Crystal; Space group; System; experiment; Functional; Volume per atom [Å^3/atom]
MoO₃; Pm3̄m; -; MoO3 (Pnma): volume 12.69 Å³/atom (diffraction); PBEsol; 13.6
HgMgS₂; P3m1; -; -; PBE; 25.0
AsTaO₄; Cmmm; initial space group Cmmm; -; MACE-MPA-0+D3(BJ) (machine-learned potential); 12.3
Fe₂Pt₃Ni₃; Pmm2; +1.6% (001) biaxial strain; -; PET-OMat-S (machine-learned potential); 13.4
HfV2TiSi8; Cm; -; -; PBEsol; 13.8
ZrTiVN3; P3m1; -1.6% uniaxial strain along [1-100]; -; r2SCAN; 10.0
hexagonal perovskite CsMgCl₃; -; -1.5% (0001) biaxial strain; -; PBE; 29.1
YFe₂B; P6₂22; -; -; PBE; 13.8